When Au3CsSe2 in P-3m1, trigonal (lattice fixed to that of CsAu3S2) is calculated with GGA-PBEsol, the average nearest-neighbor distance ⟨dNN⟩ is 2.649 Å and the ⟨d⟩ from the Se site to its 3 NNs is 2.448 Å.

We ran PET-MAD-S 1.6 (machine-learned potential) on wurtzite GaAs and found that its cell volume per atom is 23 Å³ per atom. Experimentally, GaAs (F-43m) has a volume of 22.59 Å³/atom (diffraction).

When LuPb2AsO6 in P4/mmm is calculated with r²SCAN, the cell volume per atom is 14 Å³ per atom.

We ran vdW-DF2 on Hf2Sr2SiCl5 in Immm, orthorhombic and found that its calculated band gap is 0.0 eV.

When MgCdSTe in R3m, rhombohedral (+3% isotropic strain within the (10-10) plane) is calculated with GGA-PBE, the lattice strain perpendicular to the (10-10) planes is -2.679 %.

When In12P6BiSb4As in Cm, monoclinic is calculated with GGA-PBEsol, the calculated band gap is 0.0 eV.

When In3ScO6 in R3, rhombohedral is calculated with WC (remark: doubtful: it includes the strain energy of another functional's geometry), the formation energy is -2.1 eV per atom.

When Ti2SrBaO6 in P4/mmm, tetragonal (+1.6% strain applied along the [001] axis) is calculated with GGA-PBE, the E_strained − E_unstrained is 2.248 meV/atom and the uniaxial stress (tension positive) is 3.567 GPa.

When Hf2MoC3 in P6_3mc, hexagonal (+4.5% [11-20] uniaxial strain, lateral dimensions fixed) is calculated with GGA-PBEsol, the average nearest-neighbor distance ⟨dNN⟩ is 2.076 Å, the minimum first-shell coordination distance d_min of Hf is 2.153 Å and the first-shell Hf bond distance (max.) is 2.319 Å.

When Pb4SSeTe2 in Pmm2, orthorhombic (+1.6% (001) biaxial strain, out-of-plane dimension fixed) is calculated with GGA-PBE, the average nearest-neighbor distance ⟨dNN⟩ is 3.101 Å, the minimum first-shell coordination distance d_min of S is 2.953 Å and the first-shell S bond distance (max.) is 3.253 Å.

When ZnBe2F6 in C222, orthorhombic is calculated with GGA-PBEsol, the formation energy is -2.9 eV per atom.

When SnTiPb2O6 in Fm-3m, cubic is calculated with MACE-MPA-0 (machine-learned potential), the cell volume per atom is 13 Å³ per atom.

We ran MACE-MPA-0 (machine-learned potential) on Sc3InO6 in R3 and found that its minimum optical phonon frequency ω_min at the Γ point (imaginary modes negative) is 158.5 cm⁻¹.

We ran LAK on HfW2CN2 in I4/mmm, tetragonal (remark: doubtful: it includes the strain energy of another functional's geometry) and found that its formation energy is -0.3 eV per atom.

We ran GGA-PBEsol on CuCo2O2S2 in Imma (-0.5% uniaxial strain along [001]) and found that its first-shell Cu bond distance (max.) is 2.232 Å and its avg. transverse strain εT is 0.203 %.

When Cd4HfCaSb4 in P2/m, monoclinic is calculated with MACE-MPA-0 (machine-learned potential) (remark: doubtful: it relaxed to a cell whose proportions differ from the given one's by over 8%), the cell volume per atom is 28 Å³ per atom.